Crystal, Symmetry, System, Functional, Remark, Calculated E_gap [eV], expt.
ordered Rb2Se0.5Te0.5, "R-3m, #166", -, HSE06, -, 2.6, -
Rb2Li2ThO4, "C2/m, #12", ε_biax = +1.5% in the (010) plane, r2SCAN, -, 4.1, -
NbSiSb, "P4/nmm, #129", -, HSE06, -, 0.0, -
In6N2P2SbAs, "P1, #1", -, HSE12s, -, 0.0, -
Rb2FeRuO6, "R3m, #160", -, HSE06, doubtful, 1.4, -
AlGaV2O8, Cm, -, PBEsol, -, 2.3, -
CsNaS, R-3m, -, HSE06, -, 2.8, -
CsNaPdH2, "R3m, #160", -, HSE06, -, 2.4, -
ordered Hg0.5Cd0.5C2N2S2, "I-4, #82", -, DD-r2SCANH, -, 4.8, band gap 3.27 eV
AlPO4 (aluminum phosphate), "P21, #4", ε_biax = -2.4% in the (001) plane, SOGGA, -, 5.6, unstrained AlPO4 (phase not stated): optical gap 8.1 eV
TiPdAl, "P63/mmc, #194", ε_biax = -1% in the (0001) plane, r2SCAN, -, 0.0, -
defect chalcopyrite zinc gallium telluride, -, -, B3LYP, -, 2.1, "band gap 1.35 eV (defect chalcopyrite, 298 K, structure uncertain)"
SrMgAg2Al2, "C2/m, #12", -, HSE06, -, 0.0, -
NaSe2F2, "C2/m, #12", -, r2SCAN, -, 0.0, -
AuZn5, "P-62m, #189", 7.5 GPa, TM, -, 0.0, -
PtSe2 (platinum diselenide), "Fd-3m, #227", -, HSE06, -, 1.3, "PtSe2 (1T, P-3m1): band gap 0.62 eV (film, bilayer, scanning tunneling spectroscopy)"